Calculated properties

With DFT (LDA), we obtain for Mg2Si (space group No. 225) a shear modulus (Hill average) of 48.17 GPa, a Young's modulus (Hill average) of 113.6 GPa, an elastic constant C11 of 123.7 GPa, an elastic constant C12 of 26.70 GPa, an elastic constant C44 of 47.97 GPa and a Poisson's ratio (Hill average) of 0.179. Experimentally, it has a shear modulus of 47.6 GPa (Voigt average from measured stiffnesses), a Young's modulus of 117.7 GPa, a C11 of 121 GPa, a C12 of 22 GPa, a C44 of 46.4 GPa (single crystal, 298 K, adiabatic) and a Poisson's ratio of 0.18.

With DFT-PBEsol, we obtain for FeCu6GeS8 (space group No. 216) (-2.4% biaxial strain in the (001) plane, other dimensions held) a density of states within about 0.4 eV of the Fermi level of 0.497 states/eV per atom, a spin polarisation near the Fermi level of 4.64 %, a largest spin moment on one atom of 2.237 μB and a mean in-plane stress, positive in tension of -5.077 GPa.

Calculations on tetragonal BaO2 (space group I4/mmm) (-2% biaxial strain in the (110) plane) with vdW-DF-cx yield a volume of 16 Å³ per atom. As measured, unstrained BaO2 (I4/mmm) has a volume of 16.33 Å³/atom (diffraction).

With DFT-PBEsol, we obtain for Ca3ZnO4 (space group Pm-3m) a Poisson's ratio (Hill average) of 0.237, a longitudinal speed of sound in a polycrystal of 7.529 km/s, a transverse speed of sound in a polycrystal of 4.419 km/s and an elastic Debye temperature of 624.9 K.

With DFT-PBEsol, we obtain for Hf2ZrNiSi4 (space group Pm) (-1% uniaxial strain along [010]) a computed band gap of 0.0 eV.

With DFT (r2SCAN), we obtain for PbCdSe2 (space group R-3m) a density of 7.595 g/cm³, a mean distance to the nearest neighbour of 2.921 Å, a lattice constant a of 4.194 Å, a lattice constant c of 20.56 Å and a mean distance from the Cd site to its 6 nearest neighbours of 2.872 Å.

Calculations on C15 MgZn2 (space group Fd-3m) with DFT (r2SCAN) (remark: without LO-TO splitting) yield a highest zone-center phonon frequency of 277 cm⁻¹.

With SevenNet-0 (machine-learned potential), we obtain for NbTaAl2Se8 (space group No. 12) a bulk modulus of 46 GPa.

With DFT-PBEsol, we obtain for rhombohedral TiBaO3 (-1.5% biaxial strain in the (0001) plane) a volume of 13 Å³ per atom. Measurements on unstrained TiBaO3 (R3m) find a volume of 12.83 Å³/atom (diffraction).

Calculations on CaSrAsI (space group No. 25) with rev-vdW-DF2 yield a volume of 44 Å³ per atom.

With DFT-PBEsol, we obtain for wurtzite InP (space group No. 186) a volume of 25 Å³ per atom. When InP (F-43m) is measured, the volume is 25.27 Å³/atom (diffraction).

With DFT-PBEsol, we obtain for Sn5GeSi10 (space group No. 3) (+2% biaxial strain in the (100) plane, other dimensions held) a computed band gap of 0.0 eV.

Calculations on Mn2SbP2 (space group No. 194) with vdW-DF2 yield a density of states within about 0.2 eV of the Fermi level of 0.554 states/eV per atom, a spin polarisation near the Fermi level of -29.87 % and a largest spin moment on one atom of 2.193 μB.

Calculations on Mo5Ag (space group P2/m) (+2% uniaxial strain along [001]) with DFT-PBE yield a longest distance from Ag to its first shell of neighbours of 3.421 Å and a mean transverse strain of -0.704 %.

Calculations on Ni2PdCo3Fe2 (space group No. 25) with TPSS (remark: doubtful: it includes the strain energy of another functional's geometry) yield a formation energy of 0.0 eV per atom.

Calculations on NiCeAs (space group No. 194) with DFT-PBE yield a density of states within about 0.2 eV of the Fermi level of 1.877 states/eV per atom, a spin polarisation near the Fermi level of 60.97 % and a largest spin moment on one atom of 0.537 μB.

Calculations on AlW4Nb2Ta (space group No. 123) (+2.4% biaxial strain in the (110) plane) with DFT (r2SCAN) yield a density of states within about 0.2 eV of the Fermi level of 0.866 states/eV per atom, an energy relative to the unstrained cell of 18.00 meV/atom and a mean in-plane stress, positive in tension of 6.735 GPa.

Calculations on In (space group No. 221) (at 1 GPa) with DFT (r2SCAN) yield a volume of 27 Å³ per atom. When In (I4/mmm) at ambient pressure is measured, the volume is 25.49 Å³/atom (diffraction).

Calculations on Pb2ZrTiO6 (space group I4mm) (-0.8% biaxial strain in the (001) plane) with DFT (r2SCAN) (remark: doubtful) yield a lattice constant c of 8.487 Å, a shortest distance from Zr to its first shell of neighbours of 1.938 Å, a longest distance from Zr to its first shell of neighbours of 2.450 Å and a strain normal to the (001) plane of 1.458 %.

Calculations on TiSiO4 (space group No. 216) with DFT-PBEsol yield a bulk modulus of 117 GPa.

Calculations on MnSiP (space group No. 64) with DFT-PBE yield a largest spin moment on one atom of 0.000 μB.

Calculations on B4AlNP4 (space group R3m) with DFT (r2SCAN) yield a hole mass (harmonic mean over directions) of 0.400 m_e.

Calculations on Zn2NiPd (space group No. 123) with DFT (LDA) yield a computed band gap of 0.0 eV.

With PET-OMAD-S (machine-learned potential), we obtain for CsCl-type ZnTi a formation energy of -0.2 eV per atom.